{"compound": "chromium trioxide", "space_group": "Ama2", "system": "+0.75% strain applied along the [001] axis", "method": "PET-OMAD-S+D3(BJ) (machine-learned potential)", "volume [Å³/atom]": 13.8, "experiment": "unstrained CrO3 (Ama2): volume 14.71 Å³/atom (diffraction)"}